Calculated properties

PBEsol predicts that ordered Cd₀.₅Zn₀.₅S (space group I4̄2d) has an elastic stiffness constant C44 of 35.59 GPa, a VRH Poisson's ratio of 0.341, a vL (polycrystal) of 4.730 km s⁻¹, a polycrystalline shear wave velocity of 2.323 km s⁻¹ and a Debye temperature from elastic constants of 277.9 K. PBEsol predicts that chalcopyrite cadmium tin arsenide has an elastic stiffness constant C44 of 32.25 GPa, a VRH Poisson's ratio of 0.310, a vL (polycrystal) of 3.938 km s⁻¹, a polycrystalline shear wave velocity of 2.067 km s⁻¹ and a Debye temperature from elastic constants of 227.0 K. Experimentally, it has a transverse speed of sound of 2.06 km/s and a Debye temperature of 234 K (from lattice thermal conductivity and specific heat near 4 K). MACE-MPA-0 (machine-learned potential) gives V₃Mo₂Rh (space group P4/mmm) an elastic stiffness constant C44 of 59.04 GPa, a VRH Poisson's ratio of 0.363, a vL (polycrystal) of 6.410 km s⁻¹, a polycrystalline shear wave velocity of 2.973 km s⁻¹ and a Debye temperature from elastic constants of 409.7 K. MACE-MPA-0 (machine-learned potential) gives Ti₂TaMo₂ (space group R3̄m) an elastic stiffness constant C44 of 78.40 GPa, a VRH Poisson's ratio of 0.343, a vL (polycrystal) of 5.417 km s⁻¹, a polycrystalline shear wave velocity of 2.648 km s⁻¹ and a Debye temperature from elastic constants of 348.5 K. MACE-MPA-0 (machine-learned potential) predicts that MnPb2 (space group I4/mcm) (remark: not the ground state) has an elastic stiffness constant C44 of 14.87 GPa, a highest Gamma-point phonon wavenumber of the calculated cell of 110.9 cm-1, a VRH Poisson's ratio of 0.341, a vL (polycrystal) of 2.485 km s⁻¹, a polycrystalline shear wave velocity of 1.222 km s⁻¹ and a Debye temperature from elastic constants of 140.6 K. MACE-MPA-0 (machine-learned potential) gives RbLiWO₄ (space group I4̄) an elastic stiffness constant C44 of 14.50 GPa, a VRH Poisson's ratio of 0.317, a vL (polycrystal) of 3.487 km s⁻¹, a polycrystalline shear wave velocity of 1.804 km s⁻¹ and a Debye temperature from elastic constants of 221.4 K. MACE-MPA-0 (machine-learned potential) gives ScRh₂Sn (space group P4/mmm) an elastic stiffness constant C44 of 57.72 GPa, a VRH Poisson's ratio of 0.340, a vL (polycrystal) of 4.901 km s⁻¹, a polycrystalline shear wave velocity of 2.412 km s⁻¹ and a Debye temperature from elastic constants of 315.5 K. PET-OMat-S (machine-learned potential) predicts that SrRuFeGe2 (space group I-4m2) has an elastic stiffness constant C44 of 53.54 GPa and a VRH Poisson's ratio of 0.270. PET-OMat-S (machine-learned potential) gives Ta7NbC8 (space group R-3m) an elastic stiffness constant C44 of 213.2 GPa and a VRH Poisson's ratio of 0.266. PET-OMat-S (machine-learned potential) gives scheelite-type strontium molybdate (space group I4₁/a) an elastic stiffness constant C44 of 30.04 GPa, a VRH Poisson's ratio of 0.294, a vL (polycrystal) of 4.770 km s⁻¹, a polycrystalline shear wave velocity of 2.575 km s⁻¹ and a Debye temperature from elastic constants of 345.8 K. Experiment gives it a C44 of 34.9 GPa (tetragonal, single crystal, 298 K), a Poisson's ratio of 0.3, a longitudinal speed of sound of 5.106 km/s (298 K, Hill average from single-crystal elastic constants, ultrasonic pulse), a transverse speed of sound of 2.83 km/s (298 K, Hill average from single-crystal elastic constants, ultrasonic pulse) and a Debye temperature of 373 K (calorimetric, relaxation calorimetry). PET-OMat-S (machine-learned potential) predicts that Ti₂MoMn₃ (space group P4/mmm) has an elastic stiffness constant C44 of 63.03 GPa, a VRH Poisson's ratio of 0.307, a vL (polycrystal) of 6.405 km s⁻¹, a polycrystalline shear wave velocity of 3.382 km s⁻¹ and a Debye temperature from elastic constants of 475.9 K. SevenNet-l3i5 (machine-learned potential) predicts that Sc₃PdSn₂ (space group P4/mmm) has an elastic stiffness constant C44 of 11.71 GPa, a VRH Poisson's ratio of 0.412, a vL (polycrystal) of 3.866 km s⁻¹, a polycrystalline shear wave velocity of 1.498 km s⁻¹ and a Debye temperature from elastic constants of 181.8 K. SevenNet-l3i5 (machine-learned potential) predicts that MgAs₂O₆ (space group P3̄1m) has an elastic stiffness constant C44 of 48.56 GPa, a VRH Poisson's ratio of 0.273, a vL (polycrystal) of 6.905 km s⁻¹, a polycrystalline shear wave velocity of 3.858 km s⁻¹ and a Debye temperature from elastic constants of 584.5 K. SevenNet-l3i5 (machine-learned potential) gives RuPt₅ (space group P4/mmm) an elastic stiffness constant C44 of 60.44 GPa, a VRH Poisson's ratio of 0.392, a vL (polycrystal) of 4.074 km s⁻¹, a polycrystalline shear wave velocity of 1.720 km s⁻¹ and a Debye temperature from elastic constants of 232.3 K. SevenNet-0 (machine-learned potential) predicts that Ir₂Cu₃Al₃ (space group P3m1) has an elastic stiffness constant C44 of 18.29 GPa, a VRH Poisson's ratio of 0.387, a vL (polycrystal) of 4.043 km s⁻¹, a polycrystalline shear wave velocity of 1.735 km s⁻¹ and a Debye temperature from elastic constants of 238.9 K. PET-MAD-S 1.6 (machine-learned potential) predicts that Ga₂Al₄P₃Sb₃ (space group P4̄m2) has an elastic stiffness constant C44 of 46.22 GPa, a VRH Poisson's ratio of 0.259 and a Vickers hardness predicted by an empirical model of 5.418 GPa. PET-OMat-S (machine-learned potential) predicts that MoCoNi₂Si₅ (space group I4̄m2) has an elastic stiffness constant C44 of 66.42 GPa, a VRH Poisson's ratio of 0.345, a vL (polycrystal) of 6.577 km s⁻¹, a polycrystalline shear wave velocity of 3.202 km s⁻¹ and a Debye temperature from elastic constants of 449.0 K. PET-MAD-S 1.6 (machine-learned potential) predicts that V₃Rh₂ (space group I4/mmm) has an elastic stiffness constant C44 of 77.72 GPa, a VRH Poisson's ratio of 0.336, a vL (polycrystal) of 5.670 km s⁻¹, a polycrystalline shear wave velocity of 2.820 km s⁻¹ and a Debye temperature from elastic constants of 395.8 K. MACE-MPA-0 (machine-learned potential) predicts that Sc3CrS6 (space group R-3) has an elastic stiffness constant C44 of 44.68 GPa and a VRH Poisson's ratio of 0.222. SevenNet-0 (machine-learned potential) gives BaAgF₆ (space group R3̄m) an elastic stiffness constant C44 of 11.15 GPa, a VRH Poisson's ratio of 0.378, a vL (polycrystal) of 3.799 km s⁻¹, a polycrystalline shear wave velocity of 1.681 km s⁻¹ and a Debye temperature from elastic constants of 225.8 K. MACE-MPA-0+D3(BJ) (machine-learned potential) gives antimony selenobromide (SbSeBr) (space group P3m1) an elastic stiffness constant C44 of 8.79 GPa and a VRH Poisson's ratio of 0.279. PET-OMAD-S (machine-learned potential) predicts that Y₂Pt₆P (space group R3̄m) has an elastic stiffness constant C44 of 57.99 GPa, a VRH Poisson's ratio of 0.338, a vL (polycrystal) of 4.292 km s⁻¹, a polycrystalline shear wave velocity of 2.122 km s⁻¹ and a Debye temperature from elastic constants of 275.4 K. MACE-MPA-0 (machine-learned potential) gives SrZrPd₂ (space group P4/mmm) an elastic stiffness constant C44 of 25.05 GPa, a VRH Poisson's ratio of 0.301, a vL (polycrystal) of 3.809 km s⁻¹, a polycrystalline shear wave velocity of 2.031 km s⁻¹ and a Debye temperature from elastic constants of 239.5 K. PBEsol predicts that Ga₃B₂NP₄ (space group R3m) has an elastic stiffness constant C44 of 72.76 GPa, a VRH Poisson's ratio of 0.228, a Vickers hardness predicted by an empirical model of 12.02 GPa, a vL (polycrystal) of 7.374 km s⁻¹, a polycrystalline shear wave velocity of 4.378 km s⁻¹ and a Debye temperature from elastic constants of 588.7 K. rigid-ion Morse (force field) gives α-quartz germanium dioxide (space group P3₂21) an elastic stiffness constant C44 of 19.66 GPa, a VRH Poisson's ratio of -0.149, a vL (polycrystal) of 3.295 km s⁻¹, a polycrystalline shear wave velocity of 2.477 km s⁻¹ and a Debye temperature from elastic constants of 310.2 K. In experiments on it, the C44 is 37 GPa (single crystal, Brillouin scattering), the longitudinal speed of sound is 4.1 km/s (α-quartz, polycrystal) and the transverse speed of sound is 2.55 km/s (α-quartz, polycrystal). In experiments on GeO2 (amorphous), the Poisson's ratio is 0.192. In experiments on GeO2 (rutile, P42/mnm), the Debye temperature is 773.3 K (293 K, from elastic constants, Hill average of single-crystal elastic constants, ultrasonic pulse). EAM (force field) gives Ta₃Au₂ (space group I4/mmm) (remark: doubtful: it relaxed to a cell whose proportions differ from the given one's by over 8%) an elastic stiffness constant C44 of 65.04 GPa, a VRH Poisson's ratio of 0.375, a vL (polycrystal) of 3.563 km s⁻¹, a polycrystalline shear wave velocity of 1.595 km s⁻¹ and a Debye temperature from elastic constants of 203.5 K. PBEsol predicts that CaAgF₄ (space group I4₁/a) has an elastic stiffness constant C44 of 17.79 GPa, a VRH Poisson's ratio of 0.348, a vL (polycrystal) of 4.609 km s⁻¹, a polycrystalline shear wave velocity of 2.223 km s⁻¹ and a Debye temperature from elastic constants of 311.1 K. PBEsol gives RbCdSbCl₆ (space group P312) an elastic stiffness constant C44 of 6.20 GPa, a VRH Poisson's ratio of 0.343, a vL (polycrystal) of 2.634 km s⁻¹, a polycrystalline shear wave velocity of 1.287 km s⁻¹ and a Debye temperature from elastic constants of 135.1 K. PET-MAD-S 1.6 (machine-learned potential) predicts that Cd₂SnGeP₄ (space group I4̄) has an elastic stiffness constant C44 of 42.09 GPa, a VRH Poisson's ratio of 0.297, a vL (polycrystal) of 4.784 km s⁻¹, a polycrystalline shear wave velocity of 2.571 km s⁻¹ and a Debye temperature from elastic constants of 296.4 K. MACE-MPA-0 (machine-learned potential) gives YTiVIr2 (space group F222) (remark: doubtful: it relaxed to a cell whose proportions differ from the given one's by over 8%) an elastic stiffness constant C44 of 39.93 GPa, a VRH Poisson's ratio of 0.367, a vL (polycrystal) of 4.190 km s⁻¹, a polycrystalline shear wave velocity of 1.919 km s⁻¹ and a Debye temperature from elastic constants of 242.5 K. PET-OMat-S (machine-learned potential) gives Lu₂Ni₂Sn (space group P4/mbm) an elastic stiffness constant C44 of 58.74 GPa, a highest Gamma-point phonon wavenumber of the calculated cell of 193.3 cm-1, a VRH Poisson's ratio of 0.290, a vL (polycrystal) of 3.855 km s⁻¹, a polycrystalline shear wave velocity of 2.098 km s⁻¹ and a Debye temperature from elastic constants of 262.5 K. EAM (force field) gives WPt₂Cu (space group P4/mmm) an elastic stiffness constant C44 of 71.98 GPa, a VRH Poisson's ratio of 0.383, a vL (polycrystal) of 3.741 km s⁻¹, a polycrystalline shear wave velocity of 1.632 km s⁻¹ and a Debye temperature from elastic constants of 223.9 K.